TlSbF8 [Amm2] / evGW0@r2SCAN / theoretical band gap 3.9 eV
tetragonal K₄Cd₄As₂BiSb [I4mm], -3.6% biaxial strain in the (110) plane / AM05 / theoretical band gap 0.0 eV
monoclinic CuZrPO₅ [C2/c] / r2SCAN meta-GGA / V/N 13 Å³ per atom
orthorhombic Hg₃Ag [Pmm2] / DFT (PBEsol) / transverse wave speed c_T in a polycrystalline solid 0.595 km s⁻¹ / elastic Debye temperature θ_D 73.66 K
Ti2CrIr2NiIn2 [P-4m2] / DFT-LDA (remark: without LO-TO splitting) / highest optical phonon frequency at Γ 261 cm^-1
cubic Cs₂LiInCl₆ [Fm-3m], on the lattice of Cs2LiFeCl6 / WC / theoretical band gap 2.9 eV
tetragonal Ba₂Sr₄TiO₈ [I4/mmm] / LAK / theoretical band gap 2.8 eV
Heusler ScCo₂Sn / r2SCAN meta-GGA / N(E) within ~0.4 eV of E_F 0.578 states/eV per atom / near-E_F spin polarization -3.70 % / maximum local spin moment 0.889 μ_B / orbital magnetic moment of the most magnetic element 0.028 μ_B; vs lab value: ordered moment = 0.55 μB (for Co, magnetization at 5 K)
trigonal ordered Cs₀.₅K₀.₅PbAs [P3m1] / DFT (PBEsol) / V/N 35 Å³ per atom
rhombohedral strontium hafnium sulfide [R-3] / HSE12 / strong-absorption edge at α = 10 × 10⁴ cm⁻¹ 3.891 eV / 589 nm reflectivity 17.51 % / 589 nm refractive index 2.439 / k at 589 nm 0.000 / 193 nm refractive index 2.301 / k at 193 nm 1.081
hexagonal ZrNiSi [P6₃mc] / PET-OMat-S (machine-learned potential) / heat of formation -0.9 eV per atom
rhombohedral CsBiSSe [R3m], +0.8% biaxial strain in the (0001) plane / r2SCAN+SOC / V/N 33 Å³ per atom
orthorhombic LiAu₄ [Immm] / SevenNet-l3i5 (machine-learned potential) / Voigt–Reuss–Hill shear modulus 22.18 GPa / VRH Young's modulus 61.98 GPa / isotropic Poisson ratio (VRH) 0.398 / longitudinal sound velocity v_l (polycrystalline) 2.915 km s⁻¹ / transverse wave speed c_T in a polycrystalline solid 1.203 km s⁻¹ / elastic Debye temperature θ_D 156.9 K
rhombohedral Y₄Zn₂Al [R-3m] / MACE-MPA-0 (machine-learned potential) / V/N 25 Å³ per atom
Hf2ZrO [Cc] / MACE-MPA-0 (machine-learned potential) / lowest optical phonon frequency at Γ (imaginary shown as negative) 72.08 cm^-1
rhombohedral Ga₂B₂P₃Sb [R3m], +1.5% biaxial strain in the (0001) plane / LAK / electron effective mass m* 0.23 m0
A15 niobium / GFN1-xTB (tight binding) / V/N 20 Å³ per atom; vs lab value: Nb (Im-3m): volume = 17.98 Å³/atom (diffraction)
orthorhombic Co₅Al₇ [Amm2], +4.5% shear strain between [100] and [010] / HISS / theoretical band gap 0.0 eV
tetragonal MgScAl₆ [P4/mmm], -1% biaxial strain in the (001) plane / MS-B86bl / V/N 17 Å³ per atom
monoclinic C₂H₈CaN₂O₄Te₂ [P2₁/c], at 8 GPa / r2SCAN+rVV10 / V/N 11 Å³ per atom
rhombohedral Li₃NbS₃Se [R3m] / mTASK / electron effective mass m* 2.24 m0
orthorhombic Zr₂Al₃ [Cmcm] / r2SCAN+rVV10 / V/N 19 Å³ per atom
AgCuIn2Te4 [I-42m] / DFT (PBEsol) / V/N 31 Å³ per atom
cubic RbHgBr₃ [Pm-3m] / r2SCAN meta-GGA / mass density 5.033 g/cm³ / mean distance to the closest neighbouring atom 3.020 Å / lattice parameter a 5.577 Å / Rb-site bond length averaged over the 12 nearest neighbours 3.944 Å